Within HSE06, the (001) surface of PtPS [P213] (11.6 Å film) (remark: doubtful: this k-mesh is coarse for a metal) is found to have an ionization energy of 5.66 eV.

Within EV93, the (110) surface of Sc2RuBi [P4/mmm] (4.6 Å film) is found to have an average DOS within approximately ±0.2 eV of the Fermi level of 0.821 states/eV per atom.

Within HSE06, Mg4BeZnS4Se2 [Amm2] (remark: doubtful: it includes the strain energy of another functional's geometry) is found to have a formation energy per atom of -1.12 eV per atom.

Copper replacing iridium (Cu_Ir) in MgTaIrZn [F-43m] (1 in 8) was studied in HSE06 (remark: doubtful: it includes the strain energy of another functional's geometry), where its substitution energy equals 2.91 eV.

Within r²SCAN, rhenium replacing gallium (Re_Ga) in hexagonal YGaO3 [P6_3cm] (1 in 6) is found to have a substitution energy of 3.92 eV.

the (10-10) Au7Cu2 surface [P-62m] (20.0 Å film) was studied in r2SCAN+D3(BJ), where its calculated bandgap energy equals 0.00 eV.

the (100) Ti2CuH2 surface [I4/mmm] (6.2 Å film) was studied in r²SCAN, where its average DOS within approximately ±0.2 eV of the Fermi level equals 0.544 states/eV per atom.

the (110) CsBaIrH6 surface [F-43m] (8.8 Å film) was studied in vdW-DF, where its ionization energy equals 3.79 eV.

Ta3Cd2 [I4/mmm] was studied in r²SCAN, where its atomic volume equals 19.2 Å3/atom.

Aluminum replacing chromium (Al_Cr) in cubic chromium mononitride (25% Al) was studied in HLE17 (remark: not the ground state), where its average DOS within approximately ±0.4 eV of the Fermi level equals 0.154 states/eV per atom, its spin polarisation in the vicinity of the Fermi level equals 97.58 %, its net μ_spin per cell equals 9 Bohr magnetons and its maximum local spin moment equals 3.026 Bohr magnetons.

Within PBEsol, a slab model of the (110) surface of Ta3In (about 7 Å thick, with Mg for the outermost In) is found to have an average distance from each atom to its closest neighbor of 2.775 Å, a distance between the outermost atomic planes of 5.449 Å and a distance from a substituent to the closest unsubstituted atom of the slab of 3.037 Å.

Within HISS, Au4Cu4Ge [I4/mmm] is found to have an average DOS within approximately ±0.4 eV of the Fermi level of 0.219 states/eV per atom.

Within PBE0@PBE, an ultrathin sheet of 6H-lead diiodide (2 layers) is found to have a calculated bandgap energy of 3.83 eV. In the lab, PbI2 (R-3m) shows a band gap of 2.98 eV (film, 1 layer, scanning tunnelling spectroscopy).

Within PET-OMAD-S+D3(BJ) (machine-learned potential), AuAlClBr3 [P1] is found to have a lowest optical phonon frequency at Γ (imaginary shown as negative) of 38.60 cm-1.

Within HSE06, the (11-20) Au3AgZn4 surface [R-3m] (4.4 Å film) is found to have a calculated bandgap energy of 0.00 eV.

Within PBEsol, a neutral Pd vacancy (next to 4 Pd and 8 Zn) in TiPd3Zn2 [P4/mmm] (24-atom cell) is found to have an average DOS within approximately ±0.4 eV of the Fermi level of 0.558 states/eV per atom, a spin polarisation in the vicinity of the Fermi level of 1.32 %, a net μ_spin per cell of 1.581 Bohr magnetons and a maximum local spin moment of 0.336 Bohr magnetons.

A neutral hafnium interstitial (Hf_i) in Hf3ZrO8 [P-42m] (24-atom cell) was studied in HSE06, where its maximum host-atom displacement equals 0.193 Å.

Sn incorporated on the Re sublattice in ReSTe [F-43m] (substitution level 1/16) was studied in AM05 (remark: doubtful: the moment doesn't fit the electron count, so bands are partly filled on this k-mesh), where its net μ_spin per cell equals 1.702 Bohr magnetons and its maximum local spin moment equals 0.395 Bohr magnetons.

An ultrathin sheet of HfVS2Se2 [Pm] (2 layers) was studied in HSE06+D3(BJ) (remark: doubtful: the cells may be in different spin or electronic states, so their differences needn't come from the stated change), where its net magnetic moment μ equals 0.18 μB per atom.

The (100) surface of ScTaO4 [Pmn21] (7.8 Å film) was studied in r²SCAN, where its specific surface energy equals 0.59 J/m².

Within r²SCAN, Zn substituting for Fe in FeF3 [I41/amd] (1 in 8) is found to have a substitution energy of 2.30 eV.

the (11-20) YScAu2Ga2 surface [P-3m1] (6.6 Å film) was studied in r²SCAN, where its average DOS within approximately ±0.2 eV of the Fermi level equals 0.712 states/eV per atom.

Mo3WPt8 [Immm] was studied in EAM (force field), where its atomic volume equals 16.2 Å3/atom.

The (001) surface of Zr2In [C2/m] (20.7 Å film) was studied in optB88-vdW, where its work function φ equals 3.93 eV.

Within r²SCAN, PbGe4O9 [C2] is found to have an a-axis lattice constant of 7.359 Å, a unit-cell edge length b of 11.50 Å and a unit-cell parameter c of 4.650 Å. When it is measured, a = 7.328, b = 11.447 Å (diffraction structure determination, on the paper's own axes).

Neutral lanthanum on the gold site (La_Au) (site 1 of 3) in La2Au4GaSi3 [P-4m2] (30-atom cell, from the pure elements) was studied in TM (remark: doubtful: it includes the strain energy of another functional's geometry), where its ΔEf equals 1.38 eV.

Within MS-B86bl, a neutral magnesium vacancy defect (Vac_Mg) (14-fold site) in Mg6Ag5Sn [C2/m] (24-atom cell) is found to have an average DOS within approximately ±0.4 eV of the Fermi level of 0.305 states/eV per atom.

InGa2As2Sb [Imm2] was studied in HSE06, where its electron effective mass m* equals 0.03 m0.

Within r²SCAN, barium bismuth oxyborate [C2/m] is found to have an atomic volume of 15.7 Å3/atom.

Within r2SCAN+rVV10, niobium replacing titanium (Nb_Ti) in Ti2CAs [R-3m] (1 in 14) is found to have an average DOS within approximately ±0.4 eV of the Fermi level of 0.524 states/eV per atom.

Within MVS, a neutral fluorine vacancy defect (Vac_F) in NaSrGaF6 [P312] (27-atom cell) is found to have a net μ_spin per cell of 1 Bohr magnetons and a maximum local spin moment of 0.279 Bohr magnetons.

In6ReO12 [R-3] was studied in HSE06, where its calculated maximum gap around the Fermi energy equals 1.837 eV, its calculated energy separation between the highest filled and lowest empty states equals 1.234 eV and its maximum local spin moment equals 0.807 Bohr magnetons.